First-principles data

[PBEsol] Nb2SiC in P4/mmm, biaxial ε_∥ = -1%, (001) plane: mean atomic volume = 13.6 Å^3/atom
[PET-OMat-S (machine-learned potential)] NbMoS4, 2D slab, under an in-plane biaxial strain of +2%: ΔE vs. the undeformed cell = 10.04 meV atom⁻¹, mean in-plane stress (σ_xx + σ_yy)/2 (negative in compression) = 2.421 N/m
[PBE] AlB5P6 in P-62m, at p = 6 GPa (remark: doubtful): DOS near E_F (about ±0.4 eV) = 0.117 states/eV per atom
[GFN1-xTB (tight binding)] Ga5AlP4As2 in P3m1, +0.8% strain applied along the [11-20] axis: ΔE vs. the undeformed cell = 0.265 meV atom⁻¹, uniaxial stress σ (positive in tension) = 0.493 GPa
[LDA] SrAs2O6 in P-31m, at p = 4 GPa: a = 4.839 Å, lattice parameter c = 5.261 Å, D_calc = 5.190 g/cm3, avg. NN distance r_NN = 1.900 Å, shortest Sr–X distance (X in the first shell) = 2.440 Å, longest Sr–neighbour distance in the first coordination sphere = 2.440 Å; vs experiment: SrAs2O6 (PbSb2O6 type, P-31m) at ambient pressure: a = 4.85, c = 5.41 Å
[PBE] enargite Cu3AsS4, biaxial ε_∥ = +1%, (001) plane: longest Cu–neighbour distance in the first coordination sphere = 2.344 Å, (001) out-of-plane strain = -0.536 %
[PBE+D3] KNaH2Te2 in Pm: directional harmonic mean hole mass ⟨1/m_h*⟩⁻¹ = 0.647 m0
[PBE] Ba2ScNbO6 in Pmm2: mean atomic volume = 14.5 Å^3/atom
[HSE06] La2RuMnO6 in Fm-3m: computed bandgap = 0.00 eV
[PBEsol] In4Ga2PAs5 in C2: mean atomic volume = 25.8 Å^3/atom
[PBEsol] PtCu6 in R-3m, at p = 5 GPa: computed bandgap = 0.00 eV
[PBE] CrSb2 (chromium diantimonide) in Fdd2, biaxial ε_∥ = +1.5%, (010) plane: longest Sb–neighbour distance in the first coordination sphere = 2.918 Å, (010) out-of-plane strain = -0.729 %
[PBEsol] Ba2LaRuO6 in P-1, +1% uniaxial strain along [100]: magnetic moment = 0.30 Bohr magnetons per atom
[LDA] PbSi7 in Pm: DOS near E_F (about ±0.4 eV) = 0.088 states/eV per atom
[PBEsol] LaZn5 in P6/mmm: mean atomic volume = 17.4 Å^3/atom; vs experiment: volume = 18.36 Å³/atom (296 K, diffraction)
[PBEsol] Co (cobalt) in Fm-3m (remark: doubtful): DOS near E_F (about ±0.4 eV) = 2.162 states/eV per atom
[PBE] cubic hafnium dioxide in Fm-3m: energy relative to the Pa-3 phase = -57.03 meV atom⁻¹
[PET-OMat-S (machine-learned potential)] FeCo6Pt in P4/mmm, biaxial ε_∥ = +0.75%, (110) plane: mean atomic volume = 11.7 Å^3/atom
[PBEsol] Al3InN4 in Cm: mean atomic volume = 11.6 Å^3/atom
[PW91] Cs4CrPtF12 in R-3m: magnetic moment = 0.11 Bohr magnetons per atom
[PBE] CuPt-type InGaAs2: B_0 = 54 GPa
[r²SCAN] NbMnCoTl in F-43m (remark: not the ground state): magnetic moment = 1.04 Bohr magnetons per atom
[PBE+D3(BJ)] Zr2N2ClBr in Pmm2, biaxial ε_∥ = +0.8%, (001) plane: static dielectric constant κ = 18.3
[LDA] Ga2BAl3N6 in P31m, (0001) plane strained biaxially by +2%, remaining dimensions unchanged: m_e* = 0.28 m0